First-principles data

formula	space group	experiment	method	remark	average volume per atom [Å³ per atom]
orthorhombic AgCaSb	Pnma	volume 24.75 Å³/atom (diffraction)	r2SCAN+D3(BJ)-ATM	-	24.5
tetragonal Fe2USi2	I4/mmm	-	r2SCAN	doubtful	14.5
cubic Co4Fe8Si3Ge	P-43m	-	MACE-MPA-0 (machine-learned potential)	-	11.3
ScMnRuSi2	I-4m2	-	PET-OMat-S (machine-learned potential)	-	15.4